DFT results

| formula | symmetry | system | measured | functional | remark | result |
|---|---|---|---|---|---|---|
| AlGa2As3 | Imm2, #44 | +4.5% biaxial strain in the (001) plane, other dimensions held | - | PET-OMat-S (machine-learned potential) | without LO-TO splitting | top zone-centre optical mode 309 1/cm |
| AuCuSn2 | R3 | -1% biaxial strain in the (0001) plane | - | GGA-PBE | - | electronic density of states near the Fermi level (within about 0.4 eV) 0.364 states/eV per atom; E_strain 2.103 meV/atom; ⟨σ∥⟩ (tension positive) -1.437 GPa |
| Ga3In2Zr3 | P-6m2, #187 | - | - | PET-OMat-S (machine-learned potential) | - | Voigt–Reuss–Hill shear modulus 26.27 GPa; E_VRH 70.27 GPa; elastic stiffness constant C11 90.64 GPa; elastic stiffness constant C12 58.89 GPa; elastic stiffness constant C13 54.60 GPa; elastic stiffness constant C33 140.0 GPa |
| Zn5HgS6 | P3m1 | - | - | DFT-LDA | - | ΔHf -0.79 eV atom⁻¹ |
| Ga5P3As2 | R3m | - | - | MACE-MPA-0 (machine-learned potential) | - | bulk modulus B0 76 GPa |
| GeO | P4/nmm, #129 | at 1 GPa | - | HSEsol | - | calculated Eg (direct) 2.609 eV |
| FeNiB | Fmmm | - | - | GGA-PBE | - | net magnetic moment μ 0.66 μB per atom |
| TlSr2AsI2 | P-6m2, #187 | +2.25% biaxial strain in the (0001) plane | - | PET-MAD-S 1.6 (machine-learned potential) | - | lowest ω_opt(Γ) (< 0 if imaginary) 32.87 1/cm |
| GaZnPS | R3m, #160 | -0.5% biaxial strain in the (0001) plane | - | GGA-PBEsol | - | unit cell dimension a 3.799 Å; c-axis lattice parameter 18.79 Å; density 4.202 g/cm3; average nearest-neighbour interatomic distance 2.327 Å; shortest S–X distance (X in the first shell) 2.339 Å; longest S bond length in the first coordination shell 2.349 Å |
| BiBaO3 | Pm-3m, #221 | - | BiBaO3 (C2/m): volume 16.42 Å³/atom (diffraction) | r2SCAN meta-GGA | - | volume per atom 16.7 Å3/atom |
| Li7Au2N3 | R-3m | - | - | r2SCAN meta-GGA | - | ΔHf -0.34 eV atom⁻¹ |
| RuHfSr2O6 | P4/mmm, #123 | +3% biaxial strain in the (110) plane, other dimensions held | - | GGA-PBE | - | net magnetic moment μ 0.20 μB per atom |
| NiAs-type AlAs | - | - | AlAs (F-43m): shear modulus 44 GPa, Young's modulus 116 GPa | GFN1-xTB (tight binding) | doubtful: it relaxed to a cell whose proportions differ from the given one's by over 8% | Voigt–Reuss–Hill shear modulus 28.14 GPa; E_VRH 76.02 GPa; elastic stiffness constant C11 108.7 GPa; elastic stiffness constant C12 79.11 GPa; elastic stiffness constant C13 53.63 GPa; elastic stiffness constant C33 179.8 GPa |
| Cd2Ge2N3Br3 | R3, #146 | - | - | GGA-PBEsol | - | ΔHf -0.10 eV atom⁻¹ |
| HgCdMg4As4 | Pm, #6 | - | - | GGA-PBEsol | without LO-TO splitting | top zone-centre optical mode 275 1/cm |
| NbAs | P63/mmc | - | NbAs (I41md): volume 17.39 Å³/atom (diffraction) | r2SCAN meta-GGA | - | volume per atom 17.6 Å3/atom |
| diamond (C) | - | - | volume 5.67 Å³/atom (293 K, diffraction) | r2SCAN meta-GGA | - | volume per atom 5.6 Å3/atom |
| RuCoSi2 | P21 | - | - | WC | doubtful: the average over energy may be far from the value at the Fermi level itself, and can even change the other way | electronic density of states near the Fermi level (within about 0.2 eV) 0.658 states/eV per atom; spin polarisation near the Fermi level -9.42 % |
| WTa3S8 | Imm2, #44 | +2.4% biaxial strain in the (010) plane | - | DFT-LDA | - | volume per atom 17.9 Å3/atom |
| Fe4BaO6 | C2/m, #12 | - | - | r2SCAN meta-GGA | - | largest on-site spin moment 3.820 Bohr magnetons |
| Au3Co3Ru2 | P4mm, #99 | +2% uniaxial strain along [100] | - | RPBE | - | electronic density of states near the Fermi level (within about 0.2 eV) 1.071 states/eV per atom; spin polarisation near the Fermi level -36.46 %; largest on-site spin moment 1.909 Bohr magnetons |
| Hf2CoNi3Si4 | C222 | -1% uniaxial strain along [100] | - | GGA-PBEsol | - | net magnetic moment μ 0.07 μB per atom |
| BaCaTi2O6 | P4/mmm | - | - | GGA-PBE | - | calculated Eg (direct) 2.030 eV |
| Pb2ZrTiO6 | P4/mmm | on the lattice of Ba2ZrTiO6 | - | GGA-PBEsol | - | average nearest-neighbour interatomic distance 2.179 Å; ⟨dNN⟩ (Pb site, 12-fold coordination) 2.891 Å |
| AlGa5P3As3 | Cm, #8 | - | - | PET-OMat-S (machine-learned potential) | - | volume per atom 22.3 Å3/atom |
| MgZnO2 | Pmn21 | - | - | GGA-PBE | - | unit cell dimension a 3.293 Å; b 5.554 Å; c-axis lattice parameter 5.603 Å; density 3.943 g/cm3; average nearest-neighbour interatomic distance 1.969 Å; shortest O–X distance (X in the first shell) 1.968 Å |
| Rb2PNO6 | Pm, #6 | - | - | GGA-PBEsol | - | me* 1.15 m_0 |
| GeSi2N4 | Pm, #6 | - | - | GGA-PBEsol | - | calculated Eg (direct) 3.504 eV |
| Al2NiRu | Cmmm, #65 | P4/mmm order with 67% unlike pairs | - | TPSS | - | volume per atom 12.6 Å3/atom |
| TiWO4 | Pmn2_1, #31 | at 4 GPa | - | r2SCAN meta-GGA | - | longest O bond length in the first coordination shell 2.066 Å; ΔV/V -1.530 % |
| Pt2SnS6 | P-31m, #162 | -1% biaxial strain in the (0001) plane | - | HSE06@PBE | - | calculated Eg (direct) 1.761 eV |
| YSc3B2N6 | Cm, #8 | -3% biaxial strain in the (100) plane, other dimensions held | - | DFT-LDA | - | calculated energy band gap 1.85 eV |